Ta6FeSb2 (No. 189) / MACE-MPA-0 (machine-learned potential) / volume 18.0 Å³ per atom
CaBePH (P3m1) / DFT-HSE06 / calculated band gap 1.81 eV
La2YScO6 (No. 187) / DFT-PBEsol / electron effective mass 0.53 electron masses
NbMo4 (No. 12) / MACE-MPA-0 (machine-learned potential) / shear modulus (Hill average) 103.1 GPa / Young's modulus (Hill average) 277.3 GPa / Poisson's ratio (Hill average) 0.345 / longitudinal speed of sound in a polycrystal 6.669 km/s / transverse speed of sound in a polycrystal 3.243 km/s / elastic Debye temperature 429.1 K; vs experimental value: Nb0.2Mo0.8 (alloy, bcc, Im-3m): Debye temperature = 461 K (calorimetric)
C10H18Br2N4S2Sn (No. 2), under uniaxial strain of -2.4% in the [010] direction / PET-MAD-S 1.6+D3(BJ) (machine-learned potential) (remark: doubtful: the cells may differ in a second way, such as a distortion that only some of them made, so their differences needn't come from the stated change) / volume 11.1 Å³ per atom; vs experimental value: unstrained C10H18Br2N4S2Sn (P-1): volume = 11.75 Å³/atom (293 K, diffraction)
Cu2ZnSi2 (No. 12) / DFT-r2SCAN / mean distance from the Cu site to its 9 nearest neighbours 2.512 Å
Na2SrSe2 (P-3m1), +2% biaxial strain in the (11-20) plane, other dimensions held / GLLB-SC (remark: doubtful) / hole mass (harmonic mean over directions) 0.933 m_e
SnPd2Cu (No. 123) / DFT-HSE06 / bulk modulus 147 GPa